First-principles data

- CaZnSi2 (R-3m, No. 166), with the lattice vectors of CaZnGa2: r²SCAN mean distance to the nearest neighbour 2.686 Å, mean distance from the Si site to its 3 nearest neighbours 2.516 Å
- CaLiBi (I4/mmm, No. 139): WC energy of formation -0.75 eV per atom
- V3S2 (I4/mmm, No. 139): rVV10 (remark: without LO-TO splitting) top optical phonon 392 cm⁻¹
- Mg3ZnO4 (C2/m, No. 12), (100) in-plane biaxial strain of -1.5%: PET-OMAD-S (machine-learned potential) energy relative to the unstrained cell 5.398 meV/atom, mean in-plane stress, positive in tension -6.174 GPa
- CdHg2ZnTe4 (P-4m2, No. 115), (110) in-plane biaxial strain of +1%: r²SCAN (remark: without LO-TO splitting) top optical phonon 171 cm⁻¹
- RuN2 (Pnnm): r2SCAN-L density of states within about 0.2 eV of the Fermi level 0.396 states/eV per atom
- BaS (P63/mmc, No. 194): PBEsol bulk modulus 45 GPa [expt.: BaS (6-coordinated): bulk modulus = 55.1 GPa]
- CdSc2In (C2/m, No. 12): r²SCAN density of states within about 0.4 eV of the Fermi level 0.715 states/eV per atom, highest zone-centre vibration of the computed cell 241.3 cm⁻¹
- NbCo2 (Immm, No. 71): LDA net moment 0.48 μB per atom
- Li4SrSb2 (R-3m, No. 166), [1-100], [0001] shear strain component = +3%: PBEsol (remark: without LO-TO splitting) top optical phonon 395 cm⁻¹
- MoRu (P-6m2): PET-MAD-S 1.6 (machine-learned potential) (remark: without LO-TO splitting) top optical phonon 148 cm⁻¹
- SrO2 (Cmcm, No. 63), uniaxial [100] strain of -1%: HSE06 computed smallest direct gap 4.802 eV
- Ba2ScAuO4 (P4/mmm), on the lattice of Ba2ScAgO4: HSE06 computed smallest direct gap 3.195 eV
- TaSi2C3 (P63mc, No. 186): MACE-MPA-0 (machine-learned potential) bulk modulus 190 GPa
- V2PdAuS4 (P-3m1, No. 164): HSE06 density of states within about 0.2 eV of the Fermi level 0.216 states/eV per atom
- SnPbS4 (P3m1), 1 + 1 superlattice: r2SCAN+D3(BJ) density 5.303 g/cm³, mean distance to the nearest neighbour 2.624 Å, lattice constant a 3.731 Å, lattice constant c 11.80 Å, mean distance from Sn to its 6 nearest neighbours 2.590 Å, mean distance from Pb to its 6 nearest neighbours 2.658 Å
- Cs3RbH4Se4 (P1): HSE06 computed band gap 3.66 eV
- Ga2Al4PNAs4 (Cm): LDA volume 19.4 Å³ per atom
- rock-salt MgSe (Fm-3m), +2.4% uniaxial strain along [001]: r²SCAN (remark: without LO-TO splitting) top optical phonon 195 cm⁻¹
- Ca2TeBr2 (C2/m, No. 12): TASK computed band gap 3.88 eV
- 211 MAX phase V2AlC, uniaxial [11-20] strain of -3%: SOGGA (remark: without LO-TO splitting) top optical phonon 758 cm⁻¹
- WRu5Al4 (P4/mmm, No. 123): HSE06 volume 13.5 Å³ per atom
- ScInS2 (R-3m, No. 166): PBEsol lattice constant a 3.693 Å, lattice constant c 21.96 Å, density 4.301 g/cm³, mean distance to the nearest neighbour 2.699 Å
- blue gold (AuIn2): HSE06 volume 23.8 Å³ per atom [expt.: volume = 22.91 Å³/atom (diffraction)]
- ZnCuSb2 (Amm2, No. 38): PBEsol Poisson's ratio (Hill average) 0.304, longitudinal speed of sound in a polycrystal 3.462 km/s, transverse speed of sound in a polycrystal 1.836 km/s, elastic Debye temperature 220.5 K
- Ta2WTi (F-43m, No. 216): r²SCAN volume 17.1 Å³ per atom
- LiTiRuP (F-43m, No. 216): RPA@r2SCAN energy of formation -0.65 eV per atom
- Ca2Rh2Ag (C2/m, No. 12): SCAN+rVV10 density of states within about 0.4 eV of the Fermi level 0.641 states/eV per atom
- NaLiCuPS4 (I-4, No. 82), (001) in-plane biaxial strain of +0.8%: r2SCAN+D3(BJ) volume 19.1 Å³ per atom
- Na2TlPSe4 (I-42m, No. 121), 4 GPa: r²SCAN volume 24.8 Å³ per atom
- CrMn2Ni (Fm-3m), +3.6% biaxial strain in the (001) plane, other dimensions held: PET-OMat-S (machine-learned potential) (remark: without LO-TO splitting) top optical phonon 203 cm⁻¹
- W3V (Cmmm): HSE06 density of states within about 0.2 eV of the Fermi level 0.343 states/eV per atom, mean Fermi velocity 6.968 10⁵ m/s